Computed values

Within GGA-PBEsol, Cs$_{3}$CdH$_{5}$ (I4/mcm) is found to have a volume of 23.4 Å³/atom.
Cu$_{3}$Se$_{2}$ (R32) was studied in r²SCAN+SOC, where its volume equals 16.8 Å³/atom. As measured, Cu3Se2 (P-421m) has a volume of 17.56 Å³/atom (diffraction).
GeO (Fm$\bar{3}$m) was studied in LDA, where its volume equals 12.6 Å³/atom.
VRhSb (F$\bar{4}$3m) (at 7.5 GPa) was studied in GGA-PBEsol, where its volume equals 17.3 Å³/atom.